trigonal S [P3_121, trigonal] was studied in PBE+D3(BJ), where its hole mass (harmonic mean over directions) equals 0.812 m_e.
A (100) thin film of CaCO (approx. thickness 9 Å, B instead of the outermost C) was studied in DFT (PBE), where its density of states within about 0.2 eV of the Fermi level equals 0.474 states/eV per atom.
A neutral nitrogen vacancy (V_N) in orthorhombic BN [Fmm2, orthorhombic] (B-rich environment, 24 atoms per supercell) was studied in DFT (LDA) (remark: doubtful: it includes the strain energy of another functional's geometry), where its defect formation energy equals 5.51 eV.
A zirconium dopant on a lead site (Zr_Pb) (site 2 of 2) in rhombohedral Pb2BiLiO6 [R3, rhombohedral] (sublattice concentration 1/6) was studied in rSCAN (remark: doubtful: it includes the strain energy of another functional's geometry), where its substitution energy equals -7.87 eV.
Experimentally, bulk Sb2SeTe2 (R-3m) has a band gap of 0.34 eV (296 K, optical transmission). Within DFT (LDA), a two-dimensional (2D) nanosheet of tetradymite-type Sb2SeTe2 (1L) is found to have a calculated smallest direct gap of 0.969 eV.
Experimentally, TiSi2 (Cmcm) has a = 3.55, b = 13.49, c = 3.55 Å (film, X-ray diffraction, on the paper's own axes). C49 TiSi2 [Cmcm, orthorhombic] was studied in DFT (PBEsol), where its lattice constant a equals 3.516 Å, its lattice constant b equals 13.35 Å and its lattice constant c equals 3.556 Å.
monoclinic GaIn2AsP2 [Cc, monoclinic] was studied in HSEsol, where its calculated band gap equals 1.23 eV.
Within DFT (r2SCAN), rhombohedral Ge4Te3Se [R3m, rhombohedral] is found to have a volume of 27.0 Å³ per atom.
Within rev-vdW-DF2, trigonal Nb2SSe3 [P3m1, trigonal] (remark: doubtful) is found to have a density of states within about 0.4 eV of the Fermi level of 0.709 states/eV per atom.
Within PET-OMat-S+D3(BJ) (machine-learned potential), triclinic Au2Rb2ICl5 [P1, triclinic] is found to have an energy of formation of -1.20 eV per atom.
Within DFT (PBEsol), neutral interstitial oxygen (O_i) in rhombohedral Sb [R-3m, rhombohedral] (32 atoms per supercell) is found to have a largest shift of a host atom of 0.489 Å.
Within DFT (PBEsol), an aluminum dopant on a copper site (Al_Cu) in tetragonal CuS [P4_2/mmc, tetragonal] (sublattice concentration 1/16) is found to have a density of states within about 0.4 eV of the Fermi level of 0.388 states/eV per atom.
Within DFT (PBE), a boron dopant on a carbon site (B_C) (site 1 of 3) in monoclinic W3Nb3C5 [Cm, monoclinic] (20% B doping) is found to have a density of states within about 0.4 eV of the Fermi level of 0.400 states/eV per atom.
monoclinic Ni6Co [C2/m, monoclinic] was studied in DFT (r2SCAN), where its density of states within about 0.2 eV of the Fermi level equals 1.018 states/eV per atom, its spin polarisation near the Fermi level equals -72.22 % and its largest spin moment on one atom equals 1.920 μB.
Within r²SCAN+rVV10, a sheet of α-SnO [P4/nmm] (2 layers) is found to have a cleavage energy of 0.52 J/m².
The (001) surface of rock-salt NaF [Fm-3m] (4.7 Å film) was studied in DFT (PBE), where its mean distance to the nearest neighbour equals 2.336 Å, its distance between the film's outermost nuclei equals 2.367 Å and its shortest distance between two atoms equals 2.336 Å.
Within PET-OMat-S (machine-learned potential), a neutral titanium vacancy (V_Ti) (8-fold site) in trigonal Cu2Ru4Ta3Ti3 [P-3m1, trigonal] (relative to the pure elements, supercell of 36 atoms) is found to have a defect formation energy of 2.29 eV.
A lithium dopant on a copper site (Li_Cu) in tetragonal Cu2SrAs2 [I4/mmm, tetragonal] (sublattice concentration 1/10) was studied in MACE-MPA-0 (machine-learned potential), where its substitution energy equals -0.92 eV.
A (001) slab of orthorhombic YGe3 [Cmcm, orthorhombic] (film thickness 5.8 Å) was studied in DFT (r2SCAN), where its density of states within about 0.2 eV of the Fermi level equals 0.560 states/eV per atom.
Within DFT (r2SCAN), H substituting for N (site 1 of 2) in Hf2CN [P2/m] (1 in 6) is found to have a density of states within about 0.4 eV of the Fermi level of 0.212 states/eV per atom.
The (001) surface of Fe2Pt3Ni [P2/m] (19.8 Å film) was studied in WC, where its density of states within about 0.2 eV of the Fermi level equals 1.038 states/eV per atom, its spin polarisation near the Fermi level equals -57.06 % and its largest spin moment on one atom equals 3.148 μB.
A tellurium dopant on a selenium site (Te_Se) (site 2 of 3) in trigonal W2SSe3 [P3m1, trigonal] (sublattice concentration 1/12) was studied in PBE+D3(BJ), where its substitution energy equals 0.86 eV.
Within rSCAN, a neutral indium antisite on the gallium site (In_Ga) (site 2 of 3) in rhombohedral Ga3InO6 [R3, rhombohedral] (relative to the pure elements, supercell of 40 atoms) (remark: doubtful: it includes the strain energy of another functional's geometry) is found to have a defect formation energy of 0.87 eV.
Within DFT (PBEsol), the (10-10) surface of 4H-SiC [P63mc] (10.7 Å film, hydrogen-capped) is found to have an electron affinity of 2.52 eV.
trigonal In2AlY3N6 [P3m1, trigonal] was studied in DFT (PBEsol), where its calculated band gap equals 1.01 eV.
Within DFT (LDA), a (111) film of LiZn (about 11 Å thick, with Cu for the outermost Li) is found to have a work function of 4.58 eV.
A germanium dopant on a phosphorus site (Ge_P) in monoclinic BaPS3 [P2_1/c, monoclinic] (25% Ge doping) was studied in DFT (PBEsol), where its lattice constant a equals 6.625 Å, its lattice constant b equals 7.741 Å, its lattice constant c equals 11.84 Å, its mean distance from the doped site to its 4 nearest neighbours equals 2.249 Å and its change in volume per atom equals 1.379 %.
In the lab, bulk GaN (cubic, F-43m) shows a band gap of 3.3 eV. Within GLLB-SC, a (110) slab of zincblende GaN (film thickness 4.8 Å) is found to have a calculated band gap of 3.04 eV.
Within DFT (r2SCAN), a neutral Al interstitial in YInAlN3 [P3m1] (24-atom cell, from the pure elements) (remark: doubtful: it includes the strain energy of another functional's geometry) is found to have a defect formation energy of 4.75 eV.
As measured, AlAs (F-43m) has an ionisation energy of 6 eV. A (10-10) slab of wurtzite AlAs (film thickness 3.5 Å) was studied in DFT (r2SCAN), where its ionization potential equals 5.91 eV.
Within r²SCAN+rVV10, a two-dimensional (2D) nanosheet of trigonal Ge3SSeTe [P3m1, trigonal] (1L) (remark: doubtful) is found to have an ionization potential of 5.73 eV.
Within HSE06@PBE, a sheet of Mg4IBr7 is found to have a calculated band gap of 5.57 eV.